Computed values

At the MACE-MPA-0 (machine-learned potential) level, TiMo3 (R-3m, no. 166) (remark: without LO-TO splitting) shows a highest zone-center phonon frequency of 260 cm⁻¹.

According to PET-MAD-S 1.6 (machine-learned potential), ZrWTe8 (P422, no. 89) (remark: without LO-TO splitting) has a highest zone-center phonon frequency of 192 cm⁻¹.

At the PBE+D3(BJ) level, Hf3Zr2Se10 (P-3m1, no. 164) (under biaxial strain of +1% in the (0001) plane, other dimensions fixed) (remark: without LO-TO splitting) shows a highest zone-center phonon frequency of 257 cm⁻¹.

According to GGA-PBE, corundum-type gallium oxide (remark: without LO-TO splitting) has a highest zone-center phonon frequency of 643 cm⁻¹. Measurements on Ga2O3 (corundum, R-3c) find a highest zone-centre phonon of 686.7 cm⁻¹ (film, Raman scattering).

At the GGA-PBEsol level, Ag2Mg2CS (P4mm) (remark: without LO-TO splitting) shows a highest zone-center phonon frequency of 569 cm⁻¹.

At the GFN1-xTB (tight binding) level, GaAl5P3As3 (P3m1, no. 156) (remark: without LO-TO splitting) shows a highest zone-center phonon frequency of 430 cm⁻¹.

According to PET-OMAD-S (machine-learned potential), La2AgGaSb4 (P-4m2, no. 115) (remark: doubtful: it relaxed to a cell whose proportions differ from the given one's by over 8%; without LO-TO splitting) has a highest zone-center phonon frequency of 148 cm⁻¹.

At the GGA-PBE level, iridium oxide (P42/mnm, no. 136) (+1% biaxial strain parallel to (110)) (remark: without LO-TO splitting) shows a highest zone-center phonon frequency of 710 cm⁻¹. Experiment gives unstrained IrO2 (rutile, P42/mnm) a highest zone-centre phonon of 752 cm⁻¹ (A1g, highest of Raman-active modes only, Raman scattering).

According to GGA-PBEsol, Tl3AsS3 (R3m) (-1% biaxial strain in the (11-20) plane) (remark: without LO-TO splitting) has a highest zone-center phonon frequency of 343 cm⁻¹. In the lab, unstrained Tl3AsS3 (R3m) shows a highest zone-centre phonon of 357 cm⁻¹ (powder, 77 K, infrared absorption).

At the DFT-LDA level, anatase (titanium dioxide) (remark: without LO-TO splitting) shows a highest zone-center phonon frequency of 643 cm⁻¹. Measurements on it find a highest zone-centre phonon of 639 cm⁻¹ (anatase, powder, Raman).

At the PET-OMAD-S (machine-learned potential) level, Ca3P2As4I4 (P3m1, no. 156) (remark: doubtful: it relaxed to a cell whose proportions differ from the given one's by over 8%; without LO-TO splitting) shows a highest zone-center phonon frequency of 373 cm⁻¹.

At the GGA-PBEsol level, wurtzite LiBr (P63mc) (remark: without LO-TO splitting) shows a highest zone-center phonon frequency of 335 cm⁻¹. As measured, LiBr (Fm-3m) has a highest zone-centre phonon of 171 cm⁻¹ (film, 295 K, far-infrared transmission minimum).

According to GGA-PBEsol, Al2NP (P3m1, no. 156) (-2% biaxial strain parallel to (0001)) (remark: without LO-TO splitting) has a highest zone-center phonon frequency of 647 cm⁻¹.

At the GGA-PBEsol level, Ge3Si3N8 (P-6, no. 174) (remark: without LO-TO splitting) shows a highest zone-center phonon frequency of 977 cm⁻¹.

According to GGA-PBE, cubic scandium nitride (remark: without LO-TO splitting) has a highest zone-center phonon frequency of 282 cm⁻¹. In experiments on ScN (Fm-3m), the highest zone-centre phonon is 340.7 cm⁻¹ (film, spectroscopic ellipsometry).

At the MACE-MPA-0 (machine-learned potential) level, LaYLu2O6 (P-3m1, no. 164) (remark: without LO-TO splitting) shows a highest zone-center phonon frequency of 591 cm⁻¹.